Simulation summary

SnPbSe2 (P4/mmm); DFT (PBEsol); density 7.355 g/cm³; mean distance to the nearest neighbour 3.011 Å; lattice constant a 4.259 Å; lattice constant c 6.023 Å; mean distance from the Pb site to its 6 nearest neighbours 3.011 Å
alpha-zirconium monosilicide; DFT (PBEsol); density 5.723 g/cm³; mean distance to the nearest neighbour 2.589 Å; lattice constant a 6.949 Å; lattice constant b 3.774 Å; lattice constant c 5.279 Å; mean distance from the Zr site to its 7 nearest neighbours 2.769 Å [lab value: density 5.66 g/cm³ (FeB type), a = 6.993, b = 3.784, c = 5.3 Å (powder, Debye-Scherrer XRD, on the paper's own axes)]
Pt2SSeTe2 (P3m1); PBE+D3(BJ); density 9.766 g/cm³; mean distance to the nearest neighbour 2.619 Å; lattice constant a 3.642 Å; lattice constant c 11.20 Å; mean distance from the Pt site to its 6 nearest neighbours 2.621 Å
TaReSe4 (P2/m); rev-vdW-DF2; density 9.044 g/cm³; mean distance to the nearest neighbour 2.560 Å; lattice constant a 5.773 Å; lattice constant b 3.336 Å; lattice constant c 6.511 Å; β of the conventional cell 90.14 °
barium boride (BaB6) (Pm-3m), -1.2% biaxial strain in the (110) plane; DFT (PBEsol); density 4.483 g/cm³; mean distance to the nearest neighbour 1.915 Å; shortest distance from B to its first shell of neighbours 1.707 Å; longest distance from B to its first shell of neighbours 1.774 Å; strain normal to the (110) plane 0.503 % [lab value: unstrained BaB6 (cubic, Pm-3m): density 4.36 g/cm³ (289 K)]
ZrPbS4 (P3m1); rev-vdW-DF2; density 5.017 g/cm³; mean distance to the nearest neighbour 2.634 Å; lattice constant a 3.744 Å; lattice constant c 23.27 Å; mean distance from the Pb site to its 6 nearest neighbours 2.686 Å
AuAlOSe (R3m); PBE+D3(BJ); density 7.954 g/cm³; mean distance to the nearest neighbour 2.302 Å; lattice constant a 2.914 Å; lattice constant c 27.16 Å; mean distance from the Au site to its 3 nearest neighbours 2.914 Å
Li2LaNdO4 (I-4m2); DFT (PBEsol); density 5.074 g/cm³; mean distance to the nearest neighbour 2.308 Å; lattice constant a 4.544 Å; lattice constant c 11.44 Å; mean distance from the Li site to its 4 nearest neighbours 2.308 Å
InNaO (P4/mmm); DFT (PBEsol); density 5.128 g/cm³; mean distance to the nearest neighbour 2.271 Å; lattice constant a 3.347 Å; lattice constant c 4.445 Å; mean distance from the Na site to its 2 nearest neighbours 2.367 Å
ScTaBi2Cl2 (P2/m); PBE+D3(BJ); density 8.201 g/cm³; mean distance to the nearest neighbour 2.661 Å; lattice constant a 6.456 Å; lattice constant b 3.208 Å; lattice constant c 6.989 Å; β of the conventional cell 90.71 °
CaLaNi2S6 (Fm-3m); DFT (PBEsol); density 4.530 g/cm³; mean distance to the nearest neighbour 2.423 Å; lattice constant a 8.949 Å; mean distance from the S site to its 2 nearest neighbours 2.237 Å
HfZrPdAl (F-43m); DFT (PBEsol); density 9.360 g/cm³; mean distance to the nearest neighbour 2.853 Å; lattice constant a 6.589 Å; mean distance from the Pd site to its 8 nearest neighbours 2.853 Å
Al3InN4 (Pm-3m); DFT (PBEsol); density 5.439 g/cm³; mean distance to the nearest neighbour 2.126 Å; lattice constant a 4.252 Å; mean distance from the N site to its 6 nearest neighbours 2.126 Å
vacancy-ordered double perovskite Cs2SnCl6 (Fm-3m), +2.4% uniaxial strain along [001]; DFT (PBEsol); density 3.544 g/cm³; mean distance to the nearest neighbour 2.715 Å; shortest distance from Cl to its first shell of neighbours 2.448 Å; longest distance from Cl to its first shell of neighbours 2.459 Å; mean transverse strain -0.651 %
BeBi3PS4 (P-43m); DFT (PBE); density 5.896 g/cm³; mean distance to the nearest neighbour 2.429 Å; lattice constant a 6.073 Å; mean distance from the Bi site to its 6 nearest neighbours 2.933 Å
LaAlSc2O6 (P4/mmm); DFT (r2SCAN); density 4.503 g/cm³; mean distance to the nearest neighbour 2.166 Å; lattice constant a 4.019 Å; lattice constant c 8.029 Å; mean distance from the Al site to its 12 nearest neighbours 2.851 Å
tungsten(VI) sulfide (WS3) (P4/ncc); DFT (PBE); density 4.220 g/cm³; mean distance to the nearest neighbour 2.227 Å; lattice constant a 5.849 Å; shortest distance from W to another atom 2.122 Å
CaYGaO4 (I4mm); DFT (PBE); density 5.069 g/cm³; mean distance to the nearest neighbour 2.038 Å; lattice constant a 3.793 Å; lattice constant c 11.96 Å; mean distance from the Ga site to its 6 nearest neighbours 1.964 Å
PtGe3S2Se2 (Imm2); rev-vdW-DF2; density 6.708 g/cm³; mean distance to the nearest neighbour 2.574 Å; lattice constant a 5.400 Å; lattice constant b 5.439 Å; lattice constant c 10.70 Å; mean distance from the Pt site to its 6 nearest neighbours 2.641 Å
B6N5As (P-62m); rev-vdW-DF2; density 2.822 g/cm³; mean distance to the nearest neighbour 1.512 Å; lattice constant a 4.622 Å; lattice constant c 6.673 Å; mean distance from the As site to its 3 nearest neighbours 1.821 Å
LiV2O4 (Fd-3m), -1.5% uniaxial strain along [001]; DFT (PBEsol); density 4.267 g/cm³; mean distance to the nearest neighbour 1.912 Å; shortest distance from V to its first shell of neighbours 1.953 Å; longest distance from V to its first shell of neighbours 1.962 Å; mean transverse strain 0.491 %
VMnAs (P4/nmm), +2.25% biaxial strain in the (100) plane; DFT (PBEsol) (remark: doubtful: the cells may differ in a second way, such as a distortion that only some of them made, so their differences needn't come from the stated change); density 7.406 g/cm³; mean distance to the nearest neighbour 2.473 Å; shortest distance from V to its first shell of neighbours 2.501 Å; longest distance from V to its first shell of neighbours 2.850 Å; strain normal to the (100) plane -4.009 %
tantalum(III) nitride (TaN) (P63mc); DFT (PBE); density 12.30 g/cm³; mean distance to the nearest neighbour 1.979 Å; lattice constant a 3.153 Å; lattice constant c 6.112 Å; mean distance from the Ta site to its 4 nearest neighbours 2.081 Å [lab value: TaN (hexagonal, P-62m): density 14.1 g/cm³ (directly measured, not X-ray density)]
NaBaTiBiO6 (F-43m), -2% uniaxial strain along [001]; DFT (PBE); density 6.293 g/cm³; mean distance to the nearest neighbour 2.159 Å; shortest distance from O to its first shell of neighbours 1.932 Å; longest distance from O to its first shell of neighbours 2.116 Å; mean transverse strain 0.444 %
NiSn (Pm-3m); DFT (PBEsol); density 9.380 g/cm³; mean distance to the nearest neighbour 2.732 Å; lattice constant a 3.155 Å; mean distance from the Ni site to its 8 nearest neighbours 2.732 Å
V5MoN6 (P-6m2); DFT (r2SCAN); density 6.826 g/cm³; mean distance to the nearest neighbour 2.069 Å; lattice constant a 2.763 Å; lattice constant c 15.99 Å; mean distance from the V site to its 6 nearest neighbours 2.069 Å
HgCdTe2 (R3m); PBE+D3(BJ); density 6.630 g/cm³; mean distance to the nearest neighbour 2.787 Å; lattice constant a 4.626 Å; lattice constant c 23.04 Å; mean distance from the Hg site to its 4 nearest neighbours 3.085 Å
HfSnS4 (P-4m2); DFT (PBEsol); density 5.651 g/cm³; mean distance to the nearest neighbour 2.501 Å; lattice constant a 4.328 Å; lattice constant c 6.673 Å; mean distance from the Sn site to its 8 nearest neighbours 2.797 Å
WCrN (P4/nmm); DFT (PBE); density 12.80 g/cm³; mean distance to the nearest neighbour 2.071 Å; lattice constant a 2.973 Å; lattice constant c 7.335 Å; mean distance from the W site to its 5 nearest neighbours 2.166 Å
Au2SnPSb (Amm2); DFT (PBEsol); density 8.878 g/cm³; mean distance to the nearest neighbour 2.456 Å; lattice constant a 11.83 Å; lattice constant b 3.499 Å; lattice constant c 12.02 Å; mean distance from the Sn site to its first shell of neighbours 2.945 Å
SeMoO6 (Cmmm); DFT (PBE); density 4.136 g/cm³; mean distance to the nearest neighbour 1.818 Å; lattice constant a 7.178 Å; lattice constant b 12.32 Å; lattice constant c 7.379 Å; mean distance from the Se site to its 6 nearest neighbours 1.819 Å
Sn2ZrTiO6 (P4mm); DFT (PBE); density 5.473 g/cm³; mean distance to the nearest neighbour 2.008 Å; lattice constant a 5.576 Å; lattice constant c 4.612 Å; shortest distance from Sn to another atom 2.410 Å